Computed values

With rev-vdW-DF2, we obtain for P incorporated on the Se sublattice (P_Se) in ordered Zr0.5Ti0.5S1.5Se0.5 (space group P3m1) (on 1 of 4 sublattice sites) a calculated energy gap between occupied and unoccupied states of 0.000 eV.
Calculations on Cd incorporated on the Lu sublattice (Cd_Lu) in LuF3 (space group P-3m1) ((0001)-oriented, in-plane biaxial strain of +1.2%, 1 of 9 sites doped) with DFT (PBE) yield a calculated energy gap between occupied and unoccupied states of 0.000 eV.
Calculations on Sn incorporated on the Ga sublattice (Sn_Ga) (site 2 of 3) in ordered In0.2Ga0.6Al0.2As (space group Cm) (on 1 of 9 sublattice sites) with DFT (LDA) yield a calculated energy gap between occupied and unoccupied states of 0.000 eV.
Calculations on a neutral vacant As site (Va_As) (next to 1 Ga and 3 In) in ordered In0.5Ga0.5P0.5As0.5 (space group Cm) (periodic cell with 36 atoms) with DFT (PBE) yield a calculated energy gap between occupied and unoccupied states of 0.000 eV.
With DFT (LDA), we obtain for a neutral vacant Si site (Va_Si) (next to 3 Si and 1 Sn) in ordered Sn0.25Si0.75 (space group R3m) (periodic cell with 28 atoms) a calculated energy gap between occupied and unoccupied states of 0.000 eV.
Calculations on F substituting for O (site 2 of 3) in MnAlO3 (space group P-1) (1 in 18) with HSEsol yield a calculated energy gap between occupied and unoccupied states of 2.215 eV, a net μ_spin per cell of 1 Bohr magnetons and a maximum local spin moment of 4.012 Bohr magnetons.
Calculations on N substituting for O in LiCrO2 (space group C2/m) (1 in 16) with r2SCAN0 yield a calculated energy gap between occupied and unoccupied states of 3.043 eV, a net μ_spin per cell of 1 Bohr magnetons and a maximum local spin moment of 2.477 Bohr magnetons.
Calculations on a neutral Al antisite on the P site (Al_P) in ordered AlAs0.25P0.75 (space group P-43m) (periodic cell with 32 atoms) with DFT (PBEsol) (remark: doubtful: the moment doesn't fit the electron count, so bands are partly filled on this k-mesh) yield a calculated energy gap between occupied and unoccupied states of 0.000 eV.
With DFT (PBE), we obtain for P incorporated on the S sublattice (P_S) (site 3 of 3) in Hg6S3Se2Te (space group P3m1) (8.33% P-doped) a calculated energy gap between occupied and unoccupied states of 0.000 eV.
With DFT (PBE), we obtain for B incorporated on the Si sublattice (B_Si) (site 2 of 3) in ordered Ge0.4Si0.6 (space group C2/m) (16.7% B-doped) a calculated energy gap between occupied and unoccupied states of 0.000 eV.
Calculations on a neutral B interstitial in gray As (space group R-3m) (32-atom cell) with PBE+D3(BJ) yield a calculated energy gap between occupied and unoccupied states of 0.000 eV.
With DFT (PBE), we obtain for cubic Mg2Ge a calculated energy gap between occupied and unoccupied states of 0.128 eV and a calculated largest energy gap near the Fermi level of 0.423 eV. Experiment gives Mg2Ge (Fm-3m) a band gap of 0.74 eV (extrapolated to 0 K).
Calculations on Ca3Cu8 (space group Im-3m) with DFT (r2SCAN) yield a calculated energy gap between occupied and unoccupied states of 0.000 eV.
Calculations on a neutral Se vacancy (site 3 of 3) in Sb2TeSe (space group P3m1) (36-atom cell) with PBE+D3(BJ) yield a calculated energy gap between occupied and unoccupied states of 0.000 eV.
With DFT (PBE), we obtain for Se substituting for Sb (site 5 of 6) in In2Ga3AlSb6 (space group P1) (1 in 12) a calculated energy gap between occupied and unoccupied states of 0.000 eV.
Calculations on C substituting for N (site 2 of 2) in AlSc2N3 (space group Immm) (16.7% C) with DFT (PBE) yield a calculated energy gap between occupied and unoccupied states of 0.000 eV.
Calculations on S incorporated on the Se sublattice (S_Se) in CdHg2SeTe2 (space group P3m1) (on 1 of 4 sublattice sites) with DFT (PBEsol) yield a calculated energy gap between occupied and unoccupied states of 0.000 eV.
Calculations on a neutral vacant Ge site (Va_Ge) (next to 3 Ge and 1 Si) in ordered Ge0.1875Si0.8125 (space group Cm) (periodic cell with 32 atoms) with DFT (PBE) yield a calculated energy gap between occupied and unoccupied states of 0.000 eV.
With DFT (PBEsol), we obtain for Mg2VBr6 (space group P-31m) a calculated energy gap between occupied and unoccupied states of 0.960 eV.
With PBE0, we obtain for a neutral vacant P site (Va_P) in zinc-blende InP (space group F-43m) (periodic cell with 32 atoms) a calculated energy gap between occupied and unoccupied states of 0.000 eV.
With DFT (PBEsol), we obtain for a neutral Se antisite on the Te site (Se_Te) (site 1 of 2) in a sheet of ordered HfSe0.25S0.75Te (periodic cell with 36 atoms) a calculated energy gap between occupied and unoccupied states of 0.000 eV.
With DFT (PBEsol), we obtain for a neutral vacant W site (Va_W) in Cu2PtWO6 (space group R-3) (periodic cell with 40 atoms) (remark: doubtful: the moment doesn't fit the electron count, so bands are partly filled on this k-mesh) a calculated energy gap between occupied and unoccupied states of 0.000 eV.
Calculations on ordered TlGaSe1.5Te0.5 (space group R3m) with DFT (LDA) yield a calculated energy gap between occupied and unoccupied states of 0.000 eV.
Calculations on In2Ga3As5 (space group Cm) with PBEsol+D3(BJ) yield a calculated energy gap between occupied and unoccupied states of 0.000 eV.